Crystal & Symmetry & Case & Method & Result & experiment \\
\hline
Y$_2$ScPt$_6$Pd$_3$ & C2/m & (010) biaxial strain, ε = +1.5% & DFT (r2SCAN) & lowest optical-branch frequency at the BZ center (negative for an imaginary mode) 63.12 1/cm & - \\
K$_2$CdSiTe$_4$ & I$\bar{4}$2m & - & PET-MAD-S 1.6 (machine-learned potential) & E$_{form}$ -0.78 eV/atom & - \\
LiSrBi & P6$_3$/mmc & - & mBJ & strong-absorption onset (α = 10 μm⁻¹) 2.057 eV; R(589 nm) 38.58 %; refractive index at 589 nm 4.206; k at 589 nm 0.538; refractive index at 193 nm 0.703; k at 193 nm 1.766 & - \\
Ag$_4$Pd$_4$Ge & I4/mmm & - & DFT-PBEsol & calculated bandgap 0.00 eV & - \\
Cs$_2$CdO$_2$ & I4/mmm & - & DFT (r2SCAN) & lowest optical-branch frequency at the BZ center (negative for an imaginary mode) 49.11 1/cm; lattice thermal conductivity at 300 K, averaged over x, y and z 1.251 W m⁻¹ K⁻¹; lattice thermal conductivity perpendicular to the c axis at 300 K 1.028 W m⁻¹ K⁻¹; lattice thermal conductivity κ$_L$ along c at 300 K 1.698 W m⁻¹ K⁻¹; isotopically pure lattice thermal conductivity κ$_{pure}$ at 300 K, averaged over x, y and z 1.253 W m⁻¹ K⁻¹ & - \\
Al$_4$N$_3$P & P$\bar{4}$3m & (001) biaxial strain, ε = +0.75% & DFT (LDA) & average volume per atom 12.5 Å³/atom & - \\
kesterite CZTSe & I$\bar{4}$ & under +1.5% shear between [110] and [001] & DFT-PBEsol & calculated bandgap 0.00 eV & unstrained Cu2ZnSnSe4 (tetragonal (kesterite or stannite), I-4): band gap 0.95 eV (300 K, spectroscopic ellipsometry) \\
NiPd2O4 & Cmmm & - & r2SCAN+rVV10 & E$_{form}$ -0.54 eV/atom & - \\
wurtzite-stannite Cu$_2$HgGeS$_4$ & - & - & PET-OMAD-S (machine-learned potential) & average volume per atom 19.4 Å³/atom & Cu2HgGeS4 (I-42m): volume 19.84 Å³/atom (diffraction) \\
Cd2Hg3S3Se2 & Imm2 & +2.4% biaxial strain in the (001) plane & PET-OMat-S (machine-learned potential) & lowest optical-branch frequency at the BZ center (negative for an imaginary mode) 23.98 1/cm & - \\
ordered Sn$_{0.25}$Si$_{0.625}$Ge$_{0.125}$ & Pm & - & hybrid DFT (HSE06) & empirical-model Hv 7.899 GPa; speed of sound (longitudinal, polycrystalline) 6.088 km s⁻¹; v$_t$ (polycrystal) 3.640 km s⁻¹; Debye temperature from elastic wave velocities 417.6 K & - \\
Zr$_6$Ga$_2$P & P$\bar{6}$2m & - & r2SCAN+D3(BJ) & D(E) averaged from about 0.2 eV below to about 0.2 eV above E$_F$ 0.794 states/eV per atom & - \\
La$_2$YF$_3$At$_6$ & Cm & - & r2SCAN+D3(BJ) & average volume per atom 31.9 Å³/atom & - \\
RuCuSn & P4/nmm & - & hybrid DFT (HSE06) & calculated bandgap 0.00 eV & - \\
PtCu2Al4 & Cmmm & - & DFT-PBEsol & electron-phonon interaction constant lambda 0.250; electronic mean free path at T = 300 K 21.80 nm & - \\
Sc2InAl2N5 & R3m & - & hybrid DFT (HSE06) & calculated smallest valence-to-conduction band gap at the same k-point 2.883 eV; directionally averaged hole effective mass (harmonic mean) 0.636 mₑ; VRH shear modulus G 149.7 GPa; aggregate Young's modulus Y (VRH) 369.1 GPa; C11 450.5 GPa; C12 142.0 GPa & - \\